DFT results

Within PBE, SC16 AlAs is found to have a computed minimum direct energy gap of 0.313 eV. In the lab, AlAs (zincblende, F-43m) shows a smallest direct gap of 2.95 eV (300 K).

Within PBE+D3(BJ), Br1 P1 W1 (P-6m2, #187) (P = 1 GPa) is found to have a cell volume per atom of 17.5 Å3/atom.

Within PBEsol, BaTiO3 (Amm2) is found to have a formation enthalpy of -3.23 eV atom⁻¹. When BaTiO3 (P4mm) is measured, the formation enthalpy is -1659.8 kJ/mol (298 K).

Ge (P63/mmc) was studied in PBEsol, where its cell volume per atom equals 18.5 Å3/atom. As measured, Ge (Fd-3m) has a volume of 22.64 Å³/atom (298 K, diffraction).

Within HSE06@PBE, Bi2 O2 Se1 (I4/mmm, #139) (biaxial ε_∥ = +1.2%, (110) plane) is found to have a computed minimum direct energy gap of 2.133 eV.

Within PBE+D3(BJ), 2H-SnS2 (P-3m1, #164) (+2.25% shear deformation between [11-20] and [0001]) is found to have a strain energy of 0.397 meV per atom and a shearing stress (τ) of 0.248 GPa.

Fe3 Mn2 (Fmmm, #69) (biaxial ε_∥ = -3.6%, (001) plane) was studied in PBEsol, where its magnetic moment per atom equals 1.48 Bohr magnetons per atom.

Ir1 Pt1 (R-3m, #166) was studied in MACE-MPA-0 (machine-learned potential), where its cell volume per atom equals 14.9 Å3/atom.

As1 Nb1 O10 Ta2 (Pm, #6) (P = 5 GPa) was studied in MACE-MPA-0 (machine-learned potential), where its cell volume per atom equals 13.4 Å3/atom.

N4 Sn3 (I-43d, #220) was studied in PBEsol, where its cell volume per atom equals 14.6 Å3/atom.

Cd1 F4 Mg1 (Cmmm, #65) (biaxial ε_∥ = -0.5%, (001) plane) was studied in PBEsol, where its cell volume per atom equals 13.0 Å3/atom.

Within r2SCAN, Co6 Nb1 W1 (P-6m2, #187) (remark: doubtful: it includes the strain energy of another functional's geometry) is found to have a formation enthalpy of 0.03 eV atom⁻¹.

Ag1 F1 S1 Sr1 (P4/nmm, #129) ([001] axis strained uniaxially by -2.4%) was studied in PBEsol (remark: doubtful), where its average ε_∞ equals 5.365 and its long-wavelength index of refraction (isotropic average) equals 2.316.

Ba2 O6 Sn1 Ti1 (Fm-3m, #225) was studied in PBEsol, where its formation enthalpy equals -2.78 eV atom⁻¹.

C2 Si1 W1 (P-4m2, #115) was studied in PBEsol, where its formation enthalpy equals 0.45 eV atom⁻¹.

An atomically thin sheet of S1 Se3 Sn2 was studied in MS2, where its IP equals 6.29 eV.

Ca1 In2 Si2 (P4mm, #99) (+1.5% [001] uniaxial strain, lateral dimensions fixed) was studied in PBEsol, where its average nearest-neighbor distance equals 2.789 Å, its shortest Si–neighbor distance in the first coordination shell equals 2.694 Å and its longest Si–X distance (X = first-shell neighbor) equals 3.180 Å.

Al1 As3 Ga2 (C222, #21) was studied in PBE+D3(BJ), where its formation enthalpy equals -0.35 eV atom⁻¹.

Ag2 Ga1 Te4 V1 (I-4, #82) ([001] axis strained uniaxially by +3%) was studied in LDA, where its ⟨ε_⊥⟩ equals -1.278 %.

Within EAM (force field), Fe1 Ni3 (C2/m, #12) (biaxial ε_∥ = -0.5%, (001) plane) is found to have a cell volume per atom of 11.0 Å3/atom. As measured, unstrained Fe1 Ni3 (Pm-3m) has a volume of 11.14 Å³/atom (diffraction).

BiSbSeTe2 (P21/m) (+2.4% biaxial strain in the (010) plane, other dimensions held) was studied in PBE+D3(BJ), where its computed band gap equals 0.15 eV.

ferroelectric orthorhombic ZrO2 (biaxial ε_∥ = -0.5%, (001) plane) was studied in PBEsol, where its ε(0) equals 25.4. When ZrO2 (phase not stated) is measured, the static permittivity is 25 (gate dielectric).

Within LDA (VWN), Mo2 Te8 V1 W1 (Pm, #6) is found to have an average DOS within approximately ±0.4 eV of the Fermi level of 0.367 states/eV per atom.

Al5 As2 In3 P2 Sb4 (Cm, #8) (biaxial ε_∥ = +1.6%, (010) plane) was studied in PBEsol, where its strain energy equals 4.984 meV per atom and its average in-plane stress (σ_xx + σ_yy)/2 (tensile > 0) equals 1.842 GPa.